hybrid DFT (HSE06) predicts that α-Sn2P2O7 in P21/c has a calculated E<sub>gap</sub> of 4.47 eV.
hybrid DFT (HSE06) predicts that Cs2CdSnTe4 in I-42m has a calculated E<sub>gap</sub> of 1.60 eV.
As measured, MoC (NaCl type, Fm-3m) has a band gap of 0 eV (a metal, no gap). DFT (r2SCAN) predicts that MoC in F-43m has a calculated E<sub>gap</sub> of 0.00 eV.
hybrid DFT (HSE06) predicts that Mg<sub>3</sub>WN<sub>4</sub> in Pmn2<sub>1</sub> has a calculated E<sub>gap</sub> of 4.88 eV.
hybrid DFT (HSE06) predicts that Pr3Au3Bi4 in I-43d (remark: 4f levels left out) has a calculated E<sub>gap</sub> of 0.70 eV.
Experiment gives Sr2CdTeO6 (P21/c) a band gap of 3.8 eV (powder, diffuse reflectance). HSEsol predicts that Sr2CdTeO6 in P21/c has a calculated E<sub>gap</sub> of 3.74 eV.
hybrid DFT (HSE06) gives Bi<sub>2</sub>(SeO<sub>3</sub>)<sub>2</sub>(SeO<sub>4</sub>) in C2/c a calculated E<sub>gap</sub> of 5.10 eV.
r²SCAN+U gives Li2NiO2 in P-3m1 a calculated E<sub>gap</sub> of 3.91 eV.